DFT results

compound & space group & system & experiment & theory & result \\
\hline
PbSnS3 & C2/m & on the lattice of BaSnS3 & unstrained PbSnS3 (orthorhombic, Pnma): band gap 1.05 eV & PBEsol & theoretical lowest direct bandgap 0.369 eV \\
Ga4PAs2Sb & I-4 & -2% uniaxial strain along [110] & - & HSE06 & theoretical lowest direct bandgap 1.103 eV; energy relative to the unstrained structure 3.590 meV per atom; uniaxial stress (+ tensile, − compressive) -2.458 GPa \\
C5P4 & R3c, No. 161 & external pressure of 1 GPa & - & r²SCAN+D3(BJ) & theoretical lowest direct bandgap 2.615 eV \\
Pb2SeTe & Pmm2 & +2.4% uniaxial strain along [010], other dimensions held & unstrained PbSe0.5Te0.5 (alloy, Fm-3m): band gap 0.3 eV (300 K, optical gap) & HSE06 & theoretical lowest direct bandgap 0.867 eV; energy relative to the unstrained structure 5.828 meV per atom; uniaxial stress (+ tensile, − compressive) 2.265 GPa \\
CsHS & P21/m, No. 11 & same cell size and shape as RbHS & - & WC & theoretical lowest direct bandgap 3.060 eV \\
Na3Hg2In3Te8 (sodium mercury indium telluride) & P-4, No. 81 & - & - & LDA & theoretical lowest direct bandgap 0.416 eV \\
In6P4SbAs & Cm & -3% biaxial strain in the (010) plane & - & r2SCAN & theoretical lowest direct bandgap 0.441 eV \\
Mg3Zn2STe4 & Cm, No. 8 & same cell size and shape as Cd3Zn2STe4 & - & GW (G0W0 from r²SCAN) & theoretical lowest direct bandgap 2.958 eV \\
Mg2SnSiN4 & I-42m & -4.5% uniaxial strain along [100], other dimensions held & - & r²SCANh & theoretical lowest direct bandgap 3.387 eV \\
PbHfO3 (lead hafnium oxide) & R3m, No. 160 & -1.5% biaxial strain parallel to (0001) & unstrained PbHfO3 (perovskite, Pbam): band gap 3.4 eV (optical measurement) & LDA (VWN) & theoretical lowest direct bandgap 2.988 eV \\
CsPbBr3 (cesium lead bromide) & I4/mcm, No. 140 & -0.8% biaxial strain parallel to (110) & - & SCAN+rVV10 & theoretical lowest direct bandgap 2.085 eV \\
KZn2AlO4 (potassium zinc aluminum oxide) & I-42m, No. 121 & - & - & r2SCAN & theoretical lowest direct bandgap 2.744 eV \\